First-principles data

PET-OMat-S (machine-learned potential) run on CaRuIrSi2 (I-4m2) finished: VRH shear modulus G = 74.67 GPa, Hill-averaged Young's modulus = 187.4 GPa, c11 = 242.5 GPa, c12 = 89.95 GPa, c13 = 80.46 GPa, c33 = 176.7 GPa
HSE12 run on Na2Pd3O4 (Immm), copper incorporated on the palladium sublattice (site 2 of 2), 1 out of 12 finished: computed largest energy gap near the Fermi level = 2.526 eV, computed gap between the highest occupied and lowest unoccupied levels = 2.526 eV, total spin moment ms of the cell = 1 Bohr magnetons, max. atomic spin moment ms = 0.739 Bohr magnetons
DFT-PBEsol run on KCdSbCl6(11-20) surface (P312), film 10.3 angstroms in thickness finished: surface energy γ = 0.16 J/m2
DFT-PBEsol run on AgCuSn (I4/mmm) finished: lattice parameter a = 4.122 Å, c lattice constant = 12.59 Å, mass density = 9.006 g/cc, average nearest-neighbor distance ⟨dNN⟩ = 2.693 Å, min. internuclear distance = 2.655 Å
DFT-PBEsol run on KInSe(110) surface (Cmcm), film 11.8 angstroms in thickness finished: valence band maximum below the vacuum level = 4.04 eV
HSE12s run on BaPtAuAs2 (P4/nmm), neutral interstitial nitrogen, simulation box of 30 atoms finished: D(E) averaged from about 0.4 eV below to about 0.4 eV above EF = 0.287 states/eV per atom
DFT-r2SCAN run on NbPt6Sn (P4/mmm), neutral tin-site vacancy, 32-atom supercell, elemental reference states finished: defect formation energy = 0.60 eV
rVV10 run on WO2Cl2 (Cc), sheet, 1 layer finished: computed energy band gap = 2.11 eV; vs experimental value: bulk WO2Cl2 (Cc): band gap = 2.8 eV (UV-vis diffuse reflectance)